Task: estimate the r²SCAN result for tetragonal HgLa2O2 (I4/mmm).
Answer: formation energy per atom -2.67 eV per atom

Task: estimate the r²SCAN result for α-NaMnO2 (C2/m).
Answer: mean atomic volume 10.7 Å³/atom
Measurements on it find a volume of 10.70 Å³/atom (diffraction).